{"compound": "K2O6S2Zn", "space_group": "R-3m, no. 166", "method": "r2SCAN", "density [g/cm3]": 2.34, "energy of cohesion [eV atom⁻¹]": 3.94}
{"compound": "Cs2Se3Si", "space_group": "C2/m, no. 12", "method": "r²SCAN+rVV10", "atomic volume [Å³/atom]": 36}
{"compound": "NC–Si–O–Si(O)–Br dimer under +1.5% strain", "method": "PBE", "energy cost of strain and steric crowding [eV per dimer]": 0.92}
{"compound": "MnGa4 intermetallic", "space_group": "Im-3m, no. 229", "system": "(1 1 0) surface", "method": "r2SCAN", "work function [eV]": 3.9}
{"compound": "potassium copper rhodium chloride K2CuRhCl6", "space_group": "R-3, no. 148", "method": "rev-vdW-DF2", "magnetic moment [μ_B/atom]": 0.0}
{"compound": "zirconium technetium antimonide ZrTc2Sb", "space_group": "Fm-3m, no. 225", "method": "r2SCAN", "magnetic moment [μ_B/atom]": 0.0}
{"compound": "Na-doped SnSe (10^18.41 cm⁻³) grown at 300 °C with an anion share of 1", "method": "VASP (PBEsol with hybrid band edges)", "remark": "in holes, at the solubility limit", "log₁₀(doping limit/cm⁻³)": 19.42}
{"compound": "lutetium oxysulfide", "space_group": "P-3m1, no. 164", "method": "GW (G₀W₀@r²SCAN)", "calculated E_g [eV]": 4.7, "expt.": "optical gap 4.48 eV (at an unstated temperature, by diffuse reflectance, on a powder)"}